DFT results

When AlLaO3 (R-3c) is measured, the volume is 10.85 Å³/atom (diffraction). r2SCAN gives rhombohedral AlLaO3 a V/N of 11 A^3/atom.

r2SCAN gives CaSiAs2S6 (R-3) a V/N of 21 A^3/atom.

r2SCAN gives Ag3ScO3 (P21/m) a V/N of 14 A^3/atom.

Experiment gives TeO3 (R-3c) a volume of 11.35 Å³/atom (diffraction). r2SCAN gives TeO3 (C2/c) a V/N of 14 A^3/atom.

r2SCAN gives Ge2WO5 (#2) a V/N of 12 A^3/atom.

r2SCAN+rVV10 gives GeSb2Po2Te2 (#166) a V/N of 32 A^3/atom.

r2SCAN predicts that Sn2MgBaSe6 (#14) has a V/N of 27 A^3/atom.

r2SCAN+rVV10 gives AlCdGeAs3 (#129) a V/N of 20 A^3/atom.

r2SCAN+rVV10 gives AsF (#4) a V/N of 18 A^3/atom.

In the lab, Ga (Cmcm) shows a volume of 18.68 Å³/atom (257 K, diffraction). r2SCAN predicts that Ga (#191) has a V/N of 21 A^3/atom.

r2SCAN gives Fe2YC2 (#70) a V/N of 11 A^3/atom.

r2SCAN predicts that Sr2Sc2O5 (Cmcm) has a V/N of 14 A^3/atom.